At the HSEsol level, Ga₃Al₂P₃Sb₂ [R3m] shows a computed Eg^dir of 0.343 eV.

According to HSE, Ce₂N₂S [P-3m1] has a computed Eg^dir of 2.143 eV.

At the HSE level, barium zincate (BaZnO₂) [Cmcm] ((001) biaxial strain, ε = -0.5%) shows a computed Eg^dir of 3.919 eV, an E_strained − E_unstrained of 0.251 meV per atom and a mean in-plane stress (negative in compression) of -1.161 GPa.

At the DD-RSH-CAM level, Y₂ScInN₄ (yttrium scandium indium nitride) [Pmmm] (at 2.5 GPa) shows a computed Eg^dir of 1.714 eV.

According to HSE, delafossite LaCuO₂ ((0001) biaxial strain, ε = -1.2%) has a computed Eg^dir of 4.019 eV, an E_strained − E_unstrained of 2.964 meV per atom and a mean in-plane stress (negative in compression) of -2.220 GPa.

According to TPSSh, tiemannite (mercury selenide) ((110) biaxial strain, ε = -2%) has a computed Eg^dir of 0.212 eV and a mean in-plane stress (negative in compression) of -1.448 GPa. In the lab, unstrained HgSe (F-43m) shows a band gap of 0.0 eV (zero-gap material).

According to HISS+SOC, Ge₅SSeTe₃ [Cm] ((001) biaxial strain, ε = +2%) has a computed Eg^dir of 1.287 eV, an E_strained − E_unstrained of 3.331 meV per atom and a mean in-plane stress (negative in compression) of 1.006 GPa.

At the GGA-PBEsol level, Al3GaInN5 [Imm2] shows a computed Eg^dir of 2.488 eV.

According to evGW@r²SCAN, orthorhombic silver aluminate has a computed Eg^dir of 3.429 eV.

According to HSE, Rb2HfBr4I2 [C2/m] (+2.4% uniaxial strain along [010], other dimensions held) has a computed Eg^dir of 3.848 eV.

According to r²SCAN, SrCaGe₂Se₄ [P2/m] ((001) biaxial strain, ε = -1.2%) has a computed Eg^dir of 1.685 eV.

At the sX-LDA level, HgN2 [C2/m] shows a computed Eg^dir of 1.443 eV.

At the r²SCAN level, MgCd₃SeTe₃ [R3m] (sheared by +3.6% between the [11-20] and [0001] axes) shows a computed Eg^dir of 1.302 eV.

According to TASK, LiCd₂AlO₄ (lithium cadmium aluminum oxide) [I-42m] has a computed Eg^dir of 2.915 eV.

At the HSE level, CaZnO₂ (calcium zinc oxide) [P4/mmm] (remark: doubtful) shows a computed Eg^dir of 1.412 eV.

According to r²SCAN, In2Ga3Al2As7 [R3m] has a computed Eg^dir of 0.473 eV.

According to GGA-PBEsol, Zn₂BiSbO₆ [R-3] has a computed Eg^dir of 2.331 eV.

According to HSE, La₂Tl₂SSe₃ [P3m1] has a computed Eg^dir of 2.949 eV.

At the HSE level, BeMgZn₂S₄ (beryllium magnesium zinc sulfide) [P-42m] (-1.5% equibiaxial strain in (100), other strain components zero) shows a computed Eg^dir of 4.251 eV.

At the vdW-DF level, CsNaZn2P2 [P-3m1] shows a computed Eg^dir of 0.909 eV.

At the DFT-LDA level, CsK₂BiO₄ (cesium potassium bismuth oxide) [I-42m] (at 5 GPa) shows a computed Eg^dir of 1.897 eV.

According to BEEF-vdW, HfZrTiTeO5 [P1] has a computed Eg^dir of 1.596 eV.

According to GW (G₀W₀@HSE06), rock salt yttrium nitride (under uniaxial strain of +1.5% in the [001] direction) has a computed Eg^dir of 1.620 eV. Experimentally, unstrained YN (Fm-3m) has a smallest direct gap of 1.45 eV (powder, optical absorption edge).

According to PBE0, CaS3 [Aea2] (-0.75% biaxial strain in the (001) plane) has a computed Eg^dir of 2.602 eV.